HgMg3S3Se (R3m) / PET-OMAD-S (machine-learned potential) / volume: 24.1 Å³/atom
Heusler TiPd2Sn (Fm-3m) / GGA-PBEsol / volume: 16.2 Å³/atom
iron copper boride (FeCuB2) (Imm2) / MACE-MPA-0 (machine-learned potential) (remark: without LO-TO splitting) / highest optical phonon frequency at Γ: 802 cm⁻¹
silicon dioxide (Ima2) / CAM-B3LYP / theoretical smallest valence-to-conduction band gap at the same k-point: 10.41 eV; vs observed: SiO2 (P42/mnm): optical gap 8.75 eV (single crystal, 290 K, optical absorption threshold)